Ti2Ru3BiSb (R3m), m/n superlattice, m = 2, n = 2 / MACE-MPA-0 (machine-learned potential) / volume 17 Å³ per atom
Mg4NiPdAl2 (P-6m2), m/n superlattice, m = 3, n = 3 / DFT-HSE06 / volume 17 Å³ per atom
Mg2Pt2AlGa (P-6m2), m/n superlattice, m = 1, n = 1 / DFT-PBEsol / volume 16 Å³ per atom
Zr2WSi2 (P4/mbm) / DFT-r2SCAN / volume 17 Å³ per atom
Ba2Ag2In (Immm) / DFT-PBEsol / volume 30 Å³ per atom
Mo2AlN (P-6m2) / PET-MAD-S 1.6 (machine-learned potential) / volume 13 Å³ per atom
Cd2In2BiSbSe2 (Pm), m/n superlattice, m = 1, n = 1 / DFT-r2SCAN / volume 33 Å³ per atom
NbMoW6 (Pmmm), m/n superlattice, m = 1, n = 1 / DFT-PBEsol / volume 16 Å³ per atom
ZrO2 (zirconia) (P4_2/nmc) / PET-MAD-S 1.6 (machine-learned potential) / volume 11 Å³ per atom; vs experimental value: volume = 11.16 Å³/atom (diffraction)
BaZnBiH (P3m1) / PET-OMAD-S+D3(BJ) (machine-learned potential) / volume 22 Å³ per atom
tetragonal dichromium boride / SevenNet-0 (machine-learned potential) / volume 9 Å³ per atom; vs experimental value: volume = 9.67 Å³/atom (diffraction)
Pb3NBi (P63/mmc) / DFT-PBEsol / volume 25 Å³ per atom